Calculated properties

Formula	Symmetry	System	Theory	Remark	Result	experiment
GaLaSrO4	I4mm	-	r²SCAN	-	volume 13 Å³ per atom	-
LiSn2	P4/mmm	wavelength: 800, thickness: 10	GGA-PBEsol	-	yellowness b* 1; chroma C* 1; share of sunlight that a flat surface absorbs 15 %; transmittance of daylight through a film 10 nm thick 23 %; width of the hyperbolic range of photon energy 0.00 eV; contrast of the reflectance between polarisations at 800 nm 11 points	-
SrBa2I6	I4/mmm	-	HSE	-	calculated least direct gap 4.24 eV	-
Ca2NiRhN2	Pmmm	-	r²SCAN	-	net moment 0.0 μB per atom	-
AlGeO3	P-31m	-	r2SCAN+rVV10 with independent particles and G0W0's gap	-	electronic permittivity by independent particles 2.99	-
Ga2Se2S	Cc	-	r2SCAN+rVV10	-	net moment 0.0 μB per atom	-
Re2Y	Fd-3m	-	r²SCAN	-	density 13.72 g/cm³; energy above competing phases 26 meV/atom; cohesive energy 6.60 eV/atom; states at Fermi level 0.72 per eV per atom	-
orthorhombic Ca2Si	-	-	HSE	-	calculated least direct gap 0.73 eV; density 2.16 g/cm³; energy above competing phases -37 meV/atom	band gap 0.9 eV (298 K), density 2.17 g/cm³ (PbCl2 type)
Zn2SrN2	P-3m1	-	r2SCAN+rVV10	-	shear modulus 86 GPa; Young's modulus 209 GPa	-
Nb3ErC4	R-3m	-	r²SCAN	-	density 8.51 g/cm³; energy above competing phases 0 meV/atom; states at Fermi level 0.33 per eV per atom	-
Pd2K3As4	Amm2	-	r2SCAN+rVV10	-	spin polarisation of the current, negative for the minority spin 0.0 %; root-mean-square Fermi velocity 2.71 10⁵ m/s; lowest plasma frequency of any direction 0.73 eV; resistivity times mean free path 47.5 10⁻¹⁶ Ω m²; resistivity times mean free path, along the best axis 24.8 10⁻¹⁶ Ω m²; resistivity times mean free path, along the worst axis 131.4 10⁻¹⁶ Ω m²	-
Ag3AsI6	R3	-	r2SCAN+rVV10	-	net moment 0.0 μB per atom	-
BeKAs	C2/m	-	HSE	without LO-TO splitting	top optical phonon 656 cm⁻¹	-
Ga3ZnSb3Te	Pmm2	-	HSE	-	calculated band gap 0.8 eV	-
HgZnAsO5H	Pnma	-	r2SCAN+rVV10	-	density 6.82 g/cm³; energy above competing phases -32 meV/atom; cohesive energy 3.72 eV/atom	-
zircon-type CeSiO4	-	-	HSE	-	calculated least direct gap 3.23 eV	-
GeSi2O6	C2	-	r²SCAN	-	net moment 0.0 μB per atom	-
Co4NdB4	P42/n	-	r2SCAN+rVV10	-	volume 10 Å³ per atom	volume 10.61 Å³/atom (diffraction)
Na3Dy2B3O9	C2	-	r²SCAN	without LO-TO splitting	top optical phonon 1337 cm⁻¹	-
Al3CuMgSb4	P-43m	-	r2SCAN+rVV10	-	density 4.45 g/cm³; energy above competing phases 132 meV/atom; cohesive energy 3.29 eV/atom	-
Lu2O3	R-3c	-	r²SCAN	-	density 9.72 g/cm³; energy above competing phases 44 meV/atom; cohesive energy 7.25 eV/atom	Lu2O3 (Ia-3): density 9.4 g/cm³ (powder)
TiRb2O3	Cmcm	-	r²SCAN	-	calculated band gap 4.0 eV	-
CuCl3	P-1	-	r2SCAN+rVV10	-	net moment 0.0 μB per atom	-
(NOF2)(BF4)	Cm	-	BSE on r2SCAN	-	linear dichroism of the N K edge 22.195 Mb; depth of the N K edge's first peak under the conduction band by the Bethe-Salpeter equation 7.4 eV	-